Calculations on ordered SrSe0.5S2.5 [P1] with GGA-PBEsol (remark: doubtful) yield an electron band mass of 0.31 mₑ. With PET-MAD-S 1.6+D3(BJ) (machine-learned potential), we obtain for SrGeF6 [R-3m] a single-crystal elastic constant C44 of 28.47 GPa, an isotropic Poisson ratio (VRH) of 0.320, a longitudinal wave velocity of the polycrystalline aggregate of 4.809 km/s, a transverse elastic wave velocity in the polycrystal of 2.474 km/s and a Debye characteristic temperature from elastic data of 357.5 K. With TASK, we obtain for ordered Sr0.5Ca0.5ClBr [P-1] a calculated minimum direct energy gap of 7.210 eV. With MACE-MPA-0 (machine-learned potential), we obtain for In2Al4N3As3 [P3m1] (remark: without LO-TO splitting) a top zone-centre optical mode of 661 cm⁻¹. With GGA-PBEsol, we obtain for Zn5S3SeTe [Imm2] (remark: doubtful) an average high-frequency dielectric constant of 7.056, an average lattice thermal conductivity at room temperature of 11.27 W/mK, a Tr(κL)/3 at room temperature with zero isotopic mass variance of 11.76 W/mK and a static refractive index n(0) averaged over directions of 2.656. Calculations on BaCu2O2 [I41/amd] with PET-OMAD-S (machine-learned potential) yield an average volume per atom of 16.1 Å³ per atom. Experiment gives it a volume of 16.48 Å³/atom (diffraction). Calculations on Ni4Cu3 [R3] with SevenNet-0 (machine-learned potential) yield an average volume per atom of 11.2 Å³ per atom. With PET-MAD-S 1.6 (machine-learned potential), we obtain for Ge5Si [I-4m2] an average volume per atom of 22.4 Å³ per atom. Calculations on Ru4Zn3NiP4 [P-43m] with BEEF-vdW yield a ΔHf of -0.15 eV per atom. Calculations on K2CdZrO4 [I-4] with MACE-MPA-0 (machine-learned potential) (remark: doubtful: it relaxed to a cell whose proportions differ from the given one's by over 8%) yield a min. optical phonon freq. at Γ (imag. as negative) of 75.46 cm⁻¹. With HSE, we obtain for BaK2HfSe3S [P1] (remark: doubtful) a direction-averaged hole mass mh (harmonic mean) of 2.138 mₑ. Calculations on Cu3SbS4 [P-43m] (+2.4% uniaxial strain parallel to [111]) with r²SCAN yield an average volume per atom of 19.6 Å³ per atom. When unstrained Cu3SbS4 (I-42m) is measured, the volume is 19.49 Å³/atom (diffraction). Calculations on Y2BiO2 [I4/mmm] with GGA-PBEsol yield a ΔHf of -2.77 eV per atom. With r²SCAN, we obtain for CuZn2GaTe4 [I-42m] an average volume per atom of 27.9 Å³ per atom. With SOGGA11, we obtain for HfMoSi2C4 [P3m1] (remark: without LO-TO splitting) a top zone-centre optical mode of 904 cm⁻¹. Calculations on CaSiO2S [P4mm] with SevenNet-l3i5 (machine-learned potential) yield a ΔHf of -2.16 eV per atom. With GGA-PBEsol, we obtain for Zr2VRe [R-3m] a net spin moment of 0.00 μ_B/atom. With rev-vdW-DF2, we obtain for Ca2Au [Cmce] (+1% uniaxial strain along [100]) (remark: without LO-TO splitting) a top zone-centre optical mode of 181 cm⁻¹. Calculations on LaAg4In2 [I4/mmm] with HSE (remark: doubtful: it includes the strain energy of another functional's geometry) yield a ΔHf of -0.28 eV per atom. Calculations on ordered Hf1.5Zr0.5Ge0.5Si0.5 [C2] with PET-MAD-S 1.6 (machine-learned potential) yield a GH of 81.81 GPa, an E_VRH of 200.3 GPa, a largest normal-mode wavenumber at the simulation cell's Brillouin-zone center of 310.5 cm⁻¹, a ΔH_mix relative to Hf4GeSi (I422) and Zr4GeSi (I422) of 1.489 meV/atom, an isotropic Poisson ratio (VRH) of 0.225 and a longitudinal wave velocity of the polycrystalline aggregate of 4.671 km/s. With PBEsol+DMFT, we obtain for CrGa [Cmcm] a largest paramagnetic-state d-shell local moment at long times of 1.384 μB, a maximum equal-time d-shell moment of 2.466 μB and a quasiparticle mass enhancement factor m*/mb of 2.703. Calculations on PtCu2Ga [P4/mmm] with HSE yield an average volume per atom of 13.4 Å³ per atom. With DFT-LDA, we obtain for YZnGa [P63mc] an electronic density of states near the Fermi level (within about 0.2 eV) of 0.162 states/eV per atom. With GGA-PBEsol, we obtain for LaLi4Ag2 [I4/mmm] a ΔHf of -0.04 eV per atom. With r²SCANh, we obtain for CsHSe [R3m] a calculated minimum direct energy gap of 3.795 eV. With GGA-PBEsol, we obtain for AgMgSbO4 [I-4] a bulk modulus B0 of 53 GPa. With GGA-PBEsol, we obtain for Mg2BN2Br [C2/c] (pressure: 4 GPa) a min. optical phonon freq. at Γ (imag. as negative) of 63.38 cm⁻¹, an average high-frequency dielectric constant of 3.934 and a static refractive index n(0) averaged over directions of 1.983. Calculations on CaMg2PdPt [Cmcm] with r²SCAN+rVV10 yield an average volume per atom of 20.4 Å³ per atom. Calculations on CrGa2O4 [P-3m1] with PBEsol+DMFT yield a largest paramagnetic-state d-shell local moment at long times of 2.996 μB and a maximum equal-time d-shell moment of 3.098 μB. With TM, we obtain for Al2BAs3 [Imm2] (ε_biax = +0.5% in the (100) plane) a strain energy of 0.640 meV/atom and an avg. in-plane stress (+ = tension) of 1.067 GPa. With DFT-LDA, we obtain for ZrNbGaC [P63mc] an electronic density of states near the Fermi level (within about 0.2 eV) of 0.288 states/eV per atom. Calculations on Li4BaN2 [I41/amd] with GGA-PBEsol (remark: without LO-TO splitting) yield a top zone-centre optical mode of 700 cm⁻¹.